Simulation summary

When CHf₃Pd [No. 63] is calculated with r2SCAN, the DOS at the Fermi level is 0.55 per eV per atom.
We ran r²SCAN+U on BiMnO₆Pa [No. 149] and found that its principal component of the electric field gradient at the bismuth site is 11.6 ×10²¹ V/m², its EFG asymmetry parameter η at the Bi site is 0.00, its Bi quadrupolar coupling magnitude is 118 MHz, its frequency of the uppermost Bi NQR line is 19.7 MHz, its principal component of the electric field gradient at the manganese site is 0.115 ×10²¹ V/m² and its EFG asymmetry parameter η at the Mn site is 0.26.
When Mg2NiGa [P63/mmc] is calculated with r2SCAN, the DOS at the Fermi level is 0.30 per eV per atom.
We ran HSE06 on ClOPu [No. 166] and found that its calculated energy band gap is 2.99 eV.
We ran HSE06 on O₅SnSrV [No. 15] and found that its maximum absolute local magnetic moment on V (atomic-sphere integration) is 0.72 μB.
When CaO₆Si₂Zn [No. 15] is calculated with r²SCAN shifted to the HSE06 gap, the long-wavelength index of refraction is 1.64, the electronic part of the relative permittivity (εel) is 2.69, the index of refraction at 589 nm is 1.65, the Δn (long-wavelength limit) is 0.045, the 589 nm birefringence is 0.047 and the Abbe value is 68. When it is measured, the refractive index is 1.72 (powder, at 589 nm, middle principal value, optical microscopy).
When MgPd2Sb [P4/mmm] is calculated with r2SCAN, the Pd quadrupolar coupling magnitude is 77.6 MHz, the frequency of the uppermost Pd NQR line is 22.7 MHz, the principal component of the electric field gradient at the antimony site is 8.55 ×10²¹ V/m², the EFG asymmetry parameter η at the Sb site is 0.00, the Sb quadrupolar coupling magnitude is 112 MHz and the frequency of the uppermost Sb NQR line is 33.7 MHz.
We ran r²SCAN+rVV10 on GeI₂TbTm [No. 156] and found that its nearest-neighbour bond length d(Tm–Ge) is 2.84 Å, its nearest-neighbour bond length d(Tb–Ge) is 2.88 Å, its nearest-neighbour bond length d(Tm–I) is 3.11 Å and its nearest-neighbour bond length d(Tb–I) is 3.15 Å.